Computed values

According to DFT (LDA), a substitutional F impurity at the O site (site 8 of 10) in NbO10Ta3 (space group Pm) (10% F doping) has a cell parameter a of 3.811 Å, a lattice parameter b of 3.836 Å, a lattice constant c of 13.11 Å, an average nearest-neighbor distance at the 2-coordinate dopant site of 2.044 Å and a per-atom volume change ΔV/V0 of 1.381 %.
According to revPBE+D3(BJ), the wurtzite AsGa(10-10) surface (space group P6_3mc) (d_slab = 3.4 Å) (remark: doubtful: it includes the strain energy of another functional's geometry) has a γ_surf of 0.73 J/m^2. As measured, AsGa (zinc-blende, F-43m) has a surface energy of 0.86 J/m² ((110) face).
According to DFT-PBEsol, Ge substituting for Sb in Al4PAs2Sb (space group Pm) (1 in 4) has a cell parameter a of 6.668 Å, a lattice parameter b of 3.966 Å, a lattice constant c of 7.066 Å, an average nearest-neighbor distance at the 4-coordinate dopant site of 2.466 Å and a per-atom volume change ΔV/V0 of -1.395 %.
According to DFT-PBE, the AlGaN2(11-20) surface (space group P3m1) (d_slab = 6.3 Å) has an electron affinity of 3.54 eV.
According to DFT-PBEsol, Hg4ZnTe5 (space group Cm) has a cell parameter a of 7.878 Å, a lattice parameter b of 4.548 Å and a lattice constant c of 18.75 Å.
According to PBE+D3(BJ), an ultrathin sheet of 1T-Se2Ti (3 ML) has an E_vac − EF of 5.34 eV.
According to DFT-PBE, the D022 InPd3(100) surface (d_slab = 6.1 Å) (remark: doubtful: it includes the strain energy of another functional's geometry) has a γ_surf of 1.28 J/m^2.
At the PBE+D3(BJ) level, Mo4S7Se (space group P3m1) shows a cell parameter a of 3.164 Å and a lattice constant c of 24.34 Å.
At the AM05 level, a substitutional Cu impurity at the Pd site in As3Ba2BiPd4 (space group I4mm) (25% Cu doping) shows a DOS near EF (about ±0.4 eV) of 0.370 states/eV per atom.
According to r²SCAN+D3(BJ), Tl (space group Im-3m) has a mean atomic volume of 29.1 A^3/atom. Measurements on it find a volume of 29.25 Å³/atom (diffraction).
At the PBE+D3(BJ) level, S (space group P3121) shows a mean atomic volume of 23.8 A^3/atom. As measured, S (Fddd) has a volume of 25.76 Å³/atom (298 K, diffraction).
According to DFT (LDA), GeSSe (space group P3m1) has an incompressibility of 42 GPa.
At the DFT-PBEsol level, the hcp Y(10-11) surface (space group P6_3/mmc) (d_slab = 8.2 Å) shows a γ_surf of 1.09 J/m^2.
At the PBE+D3(BJ) level, a sheet of CuAl2S4 (space group R3m) (2 layers) shows a DOS near EF (about ±0.2 eV) of 0.301 states/eV per atom.
At the DFT-r2SCAN level, a neutral In-on-Ga antisite defect (site 2 of 4) in As5Ga4In (space group Cm) (30-atom supercell, referenced to the pure elements) (remark: doubtful: it includes the strain energy of another functional's geometry) shows a ΔEf of -0.01 eV.
At the DFT-PBE level, a neutral vacancy on the Al sublattice (site 2 of 2) in Al2GaN3 (space group P3m1) (in-plane biaxial strain of +2%, (0001) orientation (pseudocubic {111}), 24-atom simulation cell) (remark: doubtful: the moment doesn't fit the electron count, so bands are partly filled on this k-mesh) shows a total spin magnetic moment of the cell of 2.054 Bohr magnetons and a highest spin magnetic moment among all atomic sites of 0.432 Bohr magnetons.